Within PBE, IrRu (#187) (-1.2% (0001) biaxial strain) is found to have a cell volume per atom of 13.9 Å3/atom.

tetragonal F2Pd was studied in PET-OMat-S (machine-learned potential), where its cell volume per atom equals 14.4 Å3/atom. Experimentally, it has a volume of 13.87 Å³/atom (diffraction).

Al3As8B5 (#8) (-1% (010) biaxial strain) was studied in r2SCAN, where its cell volume per atom equals 17.1 Å3/atom.

orthorhombic O4SnW (+1.2% (010) biaxial strain) was studied in PBEsol, where its cell volume per atom equals 13.8 Å3/atom. Measurements on unstrained O4SnW (Pnna) find a volume of 13.65 Å³/atom (diffraction).

MoReS3Se (#156) (-3% (0001) biaxial strain) was studied in PBE+D3(BJ), where its cell volume per atom equals 16.8 Å3/atom.

Within PET-OMat-S (machine-learned potential), CRu3Zr (#221) (pressure: 6 GPa) is found to have a cell volume per atom of 13.4 Å3/atom.

AgAuMgSn (#216) was studied in PBE, where its cell volume per atom equals 20.1 Å3/atom.

AsInPt2Y (#129) was studied in PBEsol, where its cell volume per atom equals 20.3 Å3/atom.